Crystal & Symmetry & Case & Functional & Result & measured \\
\hline
Lu3Pt4Al7 & Immm & - & r2SCAN meta-GGA & calculated density 9.98 g cm⁻³; atomisation energy per atom 5.34 eV/atom; density of states at the Fermi level 0.377 per eV per atom & - \\
RbKNaSb & F-43m & element: Na & PBEsol, harmonic & Na RMS thermal displacement per Cartesian direction at 298 K from PBEsol 0.212 Å & - \\
Be$_{15}$Cu$_{2}$Ti$_{2}$ & R$\bar{3}$m, no. 166 & - & r2SCAN meta-GGA & cell volume per atom 9.2 Å³ per atom & - \\
Fe$_{2}$V$_{4}$O$_{13}$ (iron tetrapolyvanadate) & P4/m, no. 83 & - & r2SCAN meta-GGA & cell volume per atom 21.2 Å³ per atom & Fe2V4O13 (P21/c): volume 14.63 Å³/atom (153 K, diffraction) \\
BeCaSiO$_{4}$ & Cc, no. 9 & - & r2SCAN meta-GGA & theoretical smallest direct gap 5.74 eV & - \\
Cu$_{2}$NpLiP$_{2}$ & P$\bar{3}$m1, no. 164 & - & r2SCAN meta-GGA & cell volume per atom 15.3 Å³ per atom & - \\
KMn2AsS & I4mm & - & HSE06 hybrid DFT & theoretical E$_{gap}$ 1.61 eV & - \\
Co$_{10}$Mn$_{4}$TiGe$_{5}$ & I4/m, no. 87 & - & r2SCAN meta-GGA & cell volume per atom 11.7 Å³ per atom & - \\
SrNa$_{4}$SI$_{4}$ & Pmmn, no. 59 & - & r2SCAN meta-GGA & cell volume per atom 32.2 Å³ per atom & - \\
BeNiTa & Cmcm, no. 63 & - & r2SCAN meta-GGA & cell volume per atom 12.0 Å³ per atom & - \\
AmBO3 & Pnma & - & r2SCAN+rVV10 & magnetic moment per atom 0.00 μB/atom & - \\
Zn3Mn5O12 & P1 & - & DFT (PBE) & theoretical smallest direct gap 0.55 eV & - \\